Within PET-OMat-S (machine-learned potential), Gd4Fe3ReSi4 in I-42m is found to have an elastic constant C44 of 34.52 GPa, a Poisson's ratio (Hill average) of 0.252, a longitudinal speed of sound in a polycrystal of 3.749 km/s, a transverse speed of sound in a polycrystal of 2.158 km/s and an elastic Debye temperature of 267.7 K.

Experiment gives NiAl (Pm-3m) a C44 of 116 GPa and a Poisson's ratio of 0.313 (polycrystal, 295 K). Within AM05+SOC, B2 NiAl in Pm3̄m, no. 221 is found to have an elastic constant C44 of 131.7 GPa, a Poisson's ratio (Hill average) of 0.296, a longitudinal speed of sound in a polycrystal of 6.809 km/s, a transverse speed of sound in a polycrystal of 3.666 km/s and an elastic Debye temperature of 536.4 K.

Within PET-OMat-S (machine-learned potential), Fe4IrRhSi2 in P-4m2 is found to have an elastic constant C44 of 91.46 GPa, a Poisson's ratio (Hill average) of 0.344, a longitudinal speed of sound in a polycrystal of 5.603 km/s, a transverse speed of sound in a polycrystal of 2.736 km/s and an elastic Debye temperature of 396.4 K.

tetragonal Ir1 Rh6 Zn1 in P4/mmm, no. 123 was studied in r²SCAN, where its elastic constant C44 equals 161.4 GPa, its Poisson's ratio (Hill average) equals 0.277, its longitudinal speed of sound in a polycrystal equals 5.827 km/s, its transverse speed of sound in a polycrystal equals 3.238 km/s and its elastic Debye temperature equals 448.1 K.